Calculated properties

We ran BEEF-vdW on tetragonal Cs2MoOF5 [I4mm, #107] and found that its highest spin magnetic moment among all atomic sites is 0.884 μB.
We ran hybrid DFT (HSE06) on monoclinic VPb2Cl6 [C2/m, #12] and found that its highest spin magnetic moment among all atomic sites is 2.670 μB.
When tetragonal ErOF [P4/nmm, #129] is calculated with PBEsol+SOC, the highest spin magnetic moment among all atomic sites is 2.725 μB and the maximum absolute site-resolved orbital moment m_orb is 3.132 μB.
We ran LDA (VWN) on Mg4VO5 [I4/m] (remark: not the ground state) and found that its highest spin magnetic moment among all atomic sites is 2.403 μB.
Experiment gives unstrained NiTiO3 (R-3) an ordered moment of 2.25 μB (for Ni). When ilmenite-type NiTiO3 (-0.5% uniaxial deformation along [0001]) is calculated with PBEsol+U (remark: not the ground state), the highest spin magnetic moment among all atomic sites is 1.786 μB.
We ran DFT (r2SCAN) on tetragonal Rb2MoOBr5 [I4mm, #107] (fixed Cs2MoOBr5 cell) and found that its highest spin magnetic moment among all atomic sites is 0.477 μB.
When rhombohedral Li2ReBr6 [R-3, #148] is calculated with DD-r2SCANH (remark: not the ground state), the highest spin magnetic moment among all atomic sites is 2.320 μB.
When rhombohedral NiCN2 [R-3m, #166] is calculated with DFT-LDA, the highest spin magnetic moment among all atomic sites is 1.114 μB.
We ran DFT-LDA on tetragonal HfV2O4 [I4_1/amd, #141] and found that its highest spin magnetic moment among all atomic sites is 1.983 μB.
When cubic MnTiF6 [Fm-3m, #225] (-1% uniaxial deformation along [111]) is calculated with DFT (PBEsol), the highest spin magnetic moment among all atomic sites is 4.301 μB, the energy relative to the unstrained structure is 0.197 meV/atom and the applied uniaxial stress (σ > 0 for tension) is -0.405 GPa.
We ran hybrid DFT (HSE06) on MnIrO3 [R-3] (remark: not the ground state) and found that its highest spin magnetic moment among all atomic sites is 4.265 μB.
When cubic Ba2CrSbO6 [Fm-3m, #225] is calculated with N12, the highest spin magnetic moment among all atomic sites is 2.675 μB.
We ran DFT (PBEsol) on rhombohedral FrRuF6 [R-3, #148] (remark: doubtful: two programs disagree under PBEsol) and found that its highest spin magnetic moment among all atomic sites is 1.724 μB.
We ran r2SCAN+D3(BJ) on V3S3SeTe2 [Cm] (on the lattice of Mo3S3SeTe2) and found that its highest spin magnetic moment among all atomic sites is 1.030 μB.
We ran hybrid DFT (HSE06) on trigonal Ca2CoZnO2Se2 [P3m1, #156] (remark: not the ground state) and found that its highest spin magnetic moment among all atomic sites is 2.457 μB.
When cubic Ba2FeTaO6 [Fm-3m, #225] is calculated with MN15-L (remark: not the ground state), the highest spin magnetic moment among all atomic sites is 4.275 μB.